Within r²SCAN+D3, PbB$_4$O$_7$ (Pmn2$_1$) is found to have an energy of formation of -2.5 eV per atom. Measurements on it find a formation enthalpy of -2858 kJ/mol (298 K).
Within r2SCAN meta-GGA, AuGa$_2$ intermetallic (Fm-3m) is found to have a lattice constant a of 6.103 Å. When AuGa2 (Fm-3m) is measured, a = 6.076 Å (C1).
YGa intermetallic (Cmcm) was studied in r²SCAN+rVV10, where its lattice constant a equals 4.302 Å, its lattice constant b equals 10.839 Å and its lattice constant c equals 4.057 Å. When it is measured, a = 4.302, b = 10.86, c = 4.073 Å (on the paper's own axes).
K3SmAs2S8 (C2/c) was studied in DFT (PBE), where its volume equals 30 Å³ per atom. In experiments on K3SmAs2S8 (C2/c), the volume is 27.49 Å³/atom (220 K, diffraction).
rhombohedral SbI$_3$ was studied in r2SCAN meta-GGA, where its lattice constant a equals 7.563 Å and its lattice constant c equals 21.487 Å. Experiment gives SbI3 (R-3) a = 7.466, c = 20.89 Å (BiI3 type, rhombohedral, hexagonal axes).
Within revPBE, Cu (Fm-3m) is found to have a longitudinal speed of sound of 4.74 km/s, a transverse speed of sound of 2.37 km/s and a Debye temperature of 337 K. As measured, it has a longitudinal speed of sound of 5.01 km/s (approximate), a transverse speed of sound of 2.27 km/s (approximate) and a Debye temperature of 315 K (3-layer polytype, calorimetric, fitted where Cm = half of 3R).
Within BEEF-vdW, orthorhombic perovskite NaMnF$_3$ (remark: in its own antiferromagnetic order) is found to have a net moment of 0.0 μB per atom.
β-brass (CuZn) (Pm-3m) was studied in B3LYP, where its volume equals 14 Å³ per atom. In the lab, CuZn (Pm-3m) shows a volume of 12.77 Å³/atom (diffraction).
Fe2MnSi (Fm-3m) was studied in LAK, where its net moment equals 2.3 μB per atom. In experiments on it, the saturation moment per atom is 0.625 μB (isothermal magnetization at 100 K).
δ-Er$_2$S$_3$ was studied in HSE06+D3, where its lattice constant a equals 9.968 Å, its lattice constant b equals 3.916 Å, its lattice constant c equals 17.199 Å and its cell angle β equals 98.75 degrees.
Within HSE06 hybrid DFT, RbPb$_2$Cl$_5$ (rubidium lead chloride) (P2$_1$/c) (on the r2SCAN+rVV10 structure) is found to have a calculated band gap of 4.6 eV. Measurements on RbPb2Cl5 (P21/c) find a band gap of 4.83 eV (monoclinic).
YNiAl$_2$ intermetallic (Cmcm) was studied in PBE+D3, where its energy of formation equals -0.7 eV per atom.